Calculated properties

r²SCAN run on (221)-oriented W surface (Pm-3n) finished: vacuum work function = 4.4 eV; vs experiment: W (Im-3m): work function = 4.35 eV ((221) face, 298 K, field emission)
r²SCAN+rVV10 run on Hf2CuGe4 (hafnium copper germanide) (Cmcm), (151)-oriented surface finished: vacuum work function = 4.5 eV
r²SCAN run on La-Ir-Cu compound LaIrCu (Imma), (011)-oriented surface finished: vacuum work function = 2.9 eV
r²SCAN run on Ba3RhO5 (barium rhodium oxide) (Immm), (001)-oriented surface finished: vacuum work function = 0.9 eV
r²SCAN run on TiWB3 (Cmcm), (101) surface finished: vacuum work function = 4.5 eV
r²SCAN run on Ba4UN4 (barium uranium nitride) (C2/m), (101)-oriented surface finished: vacuum work function = 2.5 eV
r²SCAN run on Hf2AsTe2 (R-3m), (0001) surface finished: vacuum work function = 4.8 eV
r²SCAN run on Pr2InN (praseodymium indium nitride) (Cmcm), (150)-oriented surface finished: vacuum work function = 3.0 eV
r²SCAN+rVV10 run on (20-21)-oriented hexagonal close-packed Tm surface finished: vacuum work function = 3.4 eV; vs experiment: Tm (P63/mmc): work function = 3.1 eV (polycrystal, experimental value quoted from Rare Earth Metals and Alloys)
r²SCAN run on Zr3Si2 (zirconium silicide) (P4/mbm), (211)-oriented surface finished: vacuum work function = 3.7 eV
r²SCAN run on Nb2Ga4C5 (R-3m), (0001) surface finished: vacuum work function = 3.5 eV
r²SCAN run on HfTiN (Cmmm), (100) surface finished: vacuum work function = 3.6 eV
r²SCAN run on Ta2NbB2 (tantalum niobium boride) (P4/mbm), (210)-oriented surface finished: vacuum work function = 4.4 eV
r²SCAN+rVV10 run on (0001)-oriented BiSb2Te4 surface (R-3m) finished: vacuum work function = 4.4 eV
PBEsol run on Li-Y-Ni compound LiY6Ni2 (Immm), (100)-oriented surface, spin polarization neglected finished: vacuum work function = 3.0 eV
r²SCAN run on Pt8In2As (P4/mmm), (112) surface finished: vacuum work function = 5.0 eV
r²SCAN run on ScCrC2 (scandium chromium carbide) (Pmmn), (121)-oriented surface finished: vacuum work function = 3.7 eV
r²SCAN run on Nb-Ru compound Nb4Ru (C2/m), (40-1)-oriented surface finished: vacuum work function = 4.5 eV
r²SCAN run on Ti-Ru compound Ti5Ru (C2/m), (30-1)-oriented surface finished: vacuum work function = 3.5 eV
r²SCAN run on TmTaB4 (thulium tantalum boride) (Pbam), (211)-oriented surface finished: vacuum work function = 4.0 eV
PBEsol run on V-Fe compound V3Fe (Pm-3n), (221)-oriented surface, spin polarization neglected finished: vacuum work function = 4.0 eV
r²SCAN run on (20-21)-oriented NiAs-type IrSn surface finished: vacuum work function = 4.4 eV
r²SCAN run on Ta3AlC (tantalum aluminum carbide) (Cmcm), (010)-oriented surface finished: vacuum work function = 4.3 eV
r²SCAN run on Ba-Au-Al compound BaAu4Al4 (I4/m), (130)-oriented surface finished: vacuum work function = 3.8 eV
r²SCAN run on TaWMo (Fmm2), (010) surface finished: vacuum work function = 4.7 eV
r²SCAN+rVV10 run on La-Mg-Bi compound La3MgBi5 (P6_3/mcm), (0001)-oriented surface finished: vacuum work function = 3.9 eV
r²SCAN run on LaAg4Si2 (Cmmm), (041) surface finished: vacuum work function = 3.8 eV
r²SCAN run on Sr-Ca-Zn compound SrCa2Zn2 (Cmmm), (061)-oriented surface finished: vacuum work function = 2.8 eV
r²SCAN+rVV10 run on La2Te5 (lanthanum telluride) (Cmcm), (010)-oriented surface finished: vacuum work function = 5.2 eV
r²SCAN+rVV10 run on Mg5In3 (Fmmm), (001) surface finished: vacuum work function = 3.7 eV
r²SCAN run on W5Ge3 (tungsten germanide) (I4/mcm), (101)-oriented surface finished: vacuum work function = 4.6 eV
r²SCAN run on FeCoB3 (iron cobalt boride) (Cmcm), (131)-oriented surface finished: vacuum work function = 4.9 eV